Crystal & Symmetry & Case & Theory & Remark & Result & observed \\
\hline
monoclinic HfLu$_{11}$Sb$_{3}$SiO$_{28}$ & No. 12 & - & HSEsol & - & net spin moment 0.00 μB per atom & - \\
CdZn4S5 & I-4 & - & r2SCAN & - & ΔH$_{f}$ -0.94 eV atom⁻¹ & - \\
orthorhombic PtBaGe$_{2}$ & No. 63 & - & r2SCAN & - & bulk elastic modulus 76 GPa & - \\
Mg2PN3 & Cmc21 & B on P's site & the study of a defect (r²SCAN, against HSE06's band edges, with one trapped carrier's self-interaction removed) & - & defect formation energy at mid-gap under the most favorable growth conditions 1.50 eV & - \\
rhombohedral Ca$_{2}$AsI & No. 166 & (0001) surface & r2SCAN & - & surface formation energy 0.33 J/m² & - \\
Mn5O8 & C2/m & (100) surface & r2SCAN & - & E$_{vac}$ − E$_{VBM}$ 4.36 eV & - \\
delafossite InAgO$_{2}$ & - & (01$\bar{1}$5) surface & r²SCAN+rVV10 & - & surface formation energy 1.19 J/m² & - \\
monoclinic PbRhSr & No. 12 & (100) surface & r2SCAN & - & work function 3.21 eV & - \\
trigonal PdBaTeO$_{6}$ & No. 149 & (0001) surface & r2SCAN & - & surface formation energy 0.89 J/m² & - \\
KSbTe2 & R-3m & - & r²SCAN+rVV10 & - & elongation of the equilibrium morphology 1.14; ECS flatness 1; surface area fraction of the dominant form on the equilibrium crystal shape 43 %; surface energy weighted by Wulff facet area fractions 0.30 J/m²; formation energy of a 5 nm nanoparticle -0.526 eV atom⁻¹; Wulff crystal sphericity 0.931 & - \\
CaPb3Se4 & Cmmm & - & r2SCAN & - & splitting between the lowest and next conduction bands at the conduction band minimum 0.29 eV; minimum splitting between the top two valence bands near the VBM 1.28 eV; m$_{h}$* along the lightest direction 0.13 m_0; m$_{h}$* along the heaviest direction 0.20 m_0; energy separation between the VBM and the opposite-spin valence band edge 0.00 eV; energy separation to the next band at the valence band maximum 1.45 eV & - \\
CsEr2Ag3Te5 & Cmcm & (130) surface & r²SCAN+rVV10 & - & surface formation energy 0.40 J/m² & - \\
tetragonal Ni$_{4}$Fe$_{5}$ & No. 139 & - & r2SCAN & - & surface energy weighted by Wulff facet area fractions 2.46 J/m²; surface area fraction of the dominant form on the equilibrium crystal shape 44 %; ECS flatness 1; elongation of the equilibrium morphology 1.017; Wulff crystal sphericity 0.95; formation energy of a 5 nm nanoparticle 0.131 eV atom⁻¹ & - \\
Sr3Pd2Sb3 & Cmcm & neutral Sb vacancy & r2SCAN & - & ΔM$_{tot}$ per vacancy 0.00 μB & - \\
orthorhombic PtNd & No. 63 & - & r2SCAN & - & volume 24.1 A^3/atom & volume = 23.51 Å³/atom (diffraction) \\
Ti3MoRe2 & Cmmm & (001) surface & r2SCAN & - & surface formation energy 2.71 J/m² & - \\
LiBaSb & P63/mmc & - & r²SCAN+rVV10 & - & ΔH$_{f}$ -1.15 eV atom⁻¹ & - \\
double perovskite IrCoLa$_{2}$O$_{6}$ & - & (100) surface & r2SCAN & - & surface formation energy 1.37 J/m² & - \\
orthorhombic Au$_{5}$Cr$_{3}$ & No. 65 & - & r²SCAN+rVV10 & - & ΔH$_{f}$ -0.10 eV atom⁻¹ & - \\
rhombohedral Ga$_{3}$Rh$_{4}$Si & No. 146 & - & r2SCAN & - & √⟨v_F²⟩ 3.85 10⁵ m/s; plasma frequency ω$_{p}$ along a 3.81 eV; Drude plasma frequency for E ∥ b 3.81 eV; c-axis plasma frequency 3.85 eV & - \\
In6S7 & P21/m & neutral In vacancy, In-rich & r2SCAN & - & E$_{f}$ 0.42 eV & - \\
tetragonal BeZnTe$_{2}$ & No. 122 & - & HSE06 & - & calculated smallest valence-to-conduction band separation at the same k-point 2.86 eV & - \\
orthorhombic ZrAg$_{2}$Cs$_{2}$Te$_{4}$ & No. 21 & - & r²SCAN+rVV10 & - & G-modulus 13 GPa; Young's modulus E 32 GPa & - \\
hexagonal Hf$_{2}$Sc$_{3}$Sb$_{3}$ & No. 193 & - & r2SCAN & - & elongation of the equilibrium morphology 1; ECS flatness 1.013; surface area fraction of the dominant form on the equilibrium crystal shape 38 %; surface energy weighted by Wulff facet area fractions 1.27 J/m²; formation energy of a 5 nm nanoparticle -0.596 eV atom⁻¹; Wulff crystal sphericity 0.96 & - \\
orthorhombic TiNaCsO$_{3}$ & No. 63 & - & derived from HSE06, and from the study of doping limits (r²SCAN, against HSE06's band edges) & - & separation of the n-type and p-type Fermi-level pinning energies 4.11 eV & - \\
MgGeAs2 & I-42d & (102) surface & r2SCAN & on (102), nearest to As and Ge & r²SCAN barrier height E$_{b}$ for dissociative chemisorption of gaseous H$_{2}$ 0.523 eV; r²SCAN barrier height ΔE‡ for dissociating adsorbed H$_{2}$ 0.63 eV; E$_{TS}$(H$_{2}$ dissociation, r²SCAN) 0.52 eV & - \\
hexagonal OsNd$_{6}$Te$_{2}$ & No. 189 & (10$\bar{1}$0) surface & r2SCAN & - & surface formation energy 0.59 J/m² & - \\
cubic Ta$_{2}$Zn$_{2}$O$_{7}$ & No. 227 & (211) surface & r2SCAN & perhaps lowered by a distortion & surface formation energy 0.79 J/m² & - \\
monoclinic Zn$_{2}$CaSe$_{3}$ & No. 9 & - & DD-RSH-CAM with spin-orbit coupling & - & calculated band-gap energy 3.38 eV & - \\
orthorhombic Rb$_{2}$SiAs$_{2}$ & No. 72 & - & r²SCAN+rVV10 & - & hydrogenic donor ionization energy E$_{D}$ 194.1 meV; donor Bohr radius 4.5 angstrom; effective static dielectric constant seen by a point charge 8.6 & - \\
orthorhombic In$_{2}$Au$_{2}$Sr & No. 62 & - & r2SCAN & - & G-modulus 21 GPa; Young's modulus E 56 GPa & - \\
triclinic V$_{7}$MnCa$_{12}$O$_{32}$ & No. 1 & - & HSE06 & - & calculated band-gap energy 3.90 eV & - \\